First-principles data

We ran r2SCAN meta-GGA on monoclinic intermetallic Y2PdPt (P21/m) and found that its V/N is 22.2 Å³ per atom.
When tetragonal Ag5(AsO4)Se (P4/nmm) is calculated with r2SCAN meta-GGA, the V/N is 16.3 Å³ per atom.
When rhombohedral Ba2YBiO6 (barium yttrium bismuth oxide) (R-3) is calculated with r2SCAN meta-GGA, the V/N is 15.9 Å³ per atom. Measurements on Ba2YBiO6 (Fm-3m) find a volume of 15.73 Å³/atom (diffraction).
We ran r2SCAN meta-GGA on CoIr3 (R-3m) and found that its V/N is 13.5 Å³ per atom.